Calculated properties

Q: What does TM give for Cr4CoRh in F-43m (1 + 1 superlattice)?
A: The density of states within about 0.4 eV of the Fermi level is 0.972 states/eV per atom.

Q: What does LDA (VWN) give for ordered TaSi₀.₅Ge₁.₅ in #38?
A: The density of states within about 0.4 eV of the Fermi level is 0.289 states/eV per atom.

Task: estimate the PBEsol result for Nb2NiRu in P4/mmm (1 + 1 superlattice).
Answer: density of states within about 0.4 eV of the Fermi level 0.901 states/eV per atom

Task: estimate the LDA result for Zr6Ga2CN in C2/m (1 + 1 superlattice).
Answer: density of states within about 0.4 eV of the Fermi level 0.661 states/eV per atom

Q: What does r2SCAN give for Co2Pt in Pnma?
A: The density of states within about 0.4 eV of the Fermi level is 0.838 states/eV per atom, the spin polarisation near the Fermi level is -73.20 % and the largest spin moment on one atom is 2.040 μB.

Task: estimate the optB86b-vdW result for ordered In₂Se₀.₅S₀.₅ in #160 (m/n superlattice, m = 1, n = 1).
Answer: density of states within about 0.4 eV of the Fermi level 0.330 states/eV per atom

Task: estimate the PBEsol result for CoPd₃ in #139.
Answer: density of states within about 0.4 eV of the Fermi level 1.290 states/eV per atom, spin polarisation near the Fermi level -51.49 % and largest spin moment on one atom 2.094 μB
In the lab, CoPd3 (alloy, Fm-3m) shows an ordered moment of 2 μB (for Co, neutron diffuse scattering).

Task: estimate the SOGGA result for Ti₂Co₃Ir₃ in #166 (m/n superlattice, m = 2, n = 2).
Answer: density of states within about 0.4 eV of the Fermi level 1.080 states/eV per atom, spin polarisation near the Fermi level -20.62 % and largest spin moment on one atom 0.621 μB

Q: What does r2SCAN give for PbZr3 in I4/mmm?
A: The density of states within about 0.4 eV of the Fermi level is 0.997 states/eV per atom.

Task: estimate the r2SCAN result for ScCu₂Ag₃ in #44.
Answer: density of states within about 0.4 eV of the Fermi level 0.519 states/eV per atom

Q: What does r2SCAN give for BaCuGe₂ in #63?
A: The density of states within about 0.4 eV of the Fermi level is 0.423 states/eV per atom.

Q: What does HSE06 give for VTe₂ in #164?
A: The density of states within about 0.4 eV of the Fermi level is 0.407 states/eV per atom, the spin polarisation near the Fermi level is 36.58 % and the largest spin moment on one atom is 1.951 μB.

Q: What does r2SCAN+rVV10 give for HfPdRuCu in #123 (m/n superlattice, m = 1, n = 1)?
A: The density of states within about 0.4 eV of the Fermi level is 0.568 states/eV per atom.

Q: What does PBEsol give for Zr8Co2IrPt in P422 (1 + 1 superlattice)?
A: The density of states within about 0.4 eV of the Fermi level is 1.250 states/eV per atom.

Task: estimate the PBEsol result for CdSc₂O in #166.
Answer: density of states within about 0.4 eV of the Fermi level 0.591 states/eV per atom, shear modulus (Hill average) 50.25 GPa, Young's modulus (Hill average) 129.6 GPa, elastic constant C11 195.8 GPa, elastic constant C12 53.86 GPa and elastic constant C13 58.80 GPa

Task: estimate the PBEsol result for Hf₂Zr₂MnFe₃ in #99 (m/n superlattice, m = 2, n = 2) (remark: doubtful: the average over energy may be far from the value at the Fermi level itself, and can even change the other way).
Answer: density of states within about 0.4 eV of the Fermi level 0.719 states/eV per atom

Task: estimate the r2SCAN+SOC result for V₂Ru₃Ir₃ in #166 (m/n superlattice, m = 2, n = 2).
Answer: density of states within about 0.4 eV of the Fermi level 0.780 states/eV per atom

Q: What does HSE06 give for CoPdGe2 in P21/c (2 + 2 superlattice)?
A: The density of states within about 0.4 eV of the Fermi level is 0.221 states/eV per atom.

Task: estimate the PBEsol result for Sc₄CoZnAl₂ in #166.
Answer: density of states within about 0.4 eV of the Fermi level 0.588 states/eV per atom, spin polarisation near the Fermi level 10.07 % and largest spin moment on one atom 0.863 μB

Task: estimate the WC result for TaRuGe in #62.
Answer: density of states within about 0.4 eV of the Fermi level 0.612 states/eV per atom

Q: What does MS-PBEl give for Nb₄FeCu in #127 (m/n superlattice, m = 2, n = 2)?
A: The density of states within about 0.4 eV of the Fermi level is 1.092 states/eV per atom.

Task: estimate the TPSS result for Hf₆GeBi₂ in #174.
Answer: density of states within about 0.4 eV of the Fermi level 0.672 states/eV per atom

Task: estimate the PBEsol result for Ru₂Pt₃ in #166.
Answer: density of states within about 0.4 eV of the Fermi level 1.039 states/eV per atom

Task: estimate the WC result for D022 NbAl₃.
Answer: density of states within about 0.4 eV of the Fermi level 0.181 states/eV per atom

Q: What does HSE06 give for MgHfZrIn in Pmma (1 + 1 superlattice)?
A: The density of states within about 0.4 eV of the Fermi level is 0.666 states/eV per atom.

Q: What does HISS give for Y₂Ag₂SiGe in #164 (m/n superlattice, m = 2, n = 2) (remark: doubtful: the k-mesh, or the interpolation on it, may be too coarse)?
A: The density of states within about 0.4 eV of the Fermi level is 0.204 states/eV per atom.

Task: estimate the LDA result for ZrVPt₄Ga₂ in #187 (m/n superlattice, m = 1, n = 1).
Answer: density of states within about 0.4 eV of the Fermi level 0.506 states/eV per atom

Q: What does HSE06 give for hcp Cu?
A: The density of states within about 0.4 eV of the Fermi level is 0.234 states/eV per atom.

Q: What does PBEsol give for AuAlZn in #129 (m/n superlattice, m = 1, n = 1)?
A: The density of states within about 0.4 eV of the Fermi level is 0.340 states/eV per atom.

Task: estimate the OFR2 result for CsCl-type ScPd.
Answer: density of states within about 0.4 eV of the Fermi level 0.667 states/eV per atom

Task: estimate the rev-vdW-DF2 result for VSe₂ in #164.
Answer: density of states within about 0.4 eV of the Fermi level 0.654 states/eV per atom, spin polarisation near the Fermi level 4.19 % and largest spin moment on one atom 0.474 μB

Task: estimate the HSE06 result for AlB2-type YSi₂.
Answer: density of states within about 0.4 eV of the Fermi level 0.461 states/eV per atom